First-principles data

formula & symmetry & theory & formation energy [eV atom⁻¹] & observed \\
\hline
tetragonal SrAuSi3 & I4mm & r2SCAN+D3 & -0.41 & - \\
aragonite (calcium carbonate) & - & r2SCAN & -2.43 & formation enthalpy -1207 kJ/mol (BaCO3 type, 298 K) \\
GaNb4S8 & F-43m & vdW-DF-cx & -1.11 & - \\
gamma-CuBr & F-43m & RPBE & -0.23 & formation enthalpy -25.1 kcal/mol (sphalerite, 298 K) \\
monoclinic InSb2Se4Br & C2/m & PBEsol & -0.42 & - \\
orthorhombic CsYHgSe3 & Cmcm & vdW-DF-cx & -1.28 & - \\
defect chalcopyrite zinc gallium selenide & - & HSEsol & -0.77 & - \\
cubic Laves phase lanthanum dialuminide & - & r2SCAN+D3 & -0.54 & formation enthalpy -36 kcal/mol, or -0.52 eV/atom (298 K) \\
beta-silver iodide & - & r2SCANh & -0.37 & formation enthalpy -62 kJ/mol (hexagonal, 298 K) \\
orthoferrite SmFeO3 & Pnma & revTPSS & -2.44 & formation enthalpy -1355 kJ/mol (298.15 K, solid-state electrochemical cells and DSC) \\
rhombohedral SnP2S6 & R3 & PBE & -0.28 & - \\
alpha-copper(I) azide & - & revPBE+D3 & 0.71 & formation enthalpy 66.7 kcal/mol, or 0.723 eV/atom (298 K) \\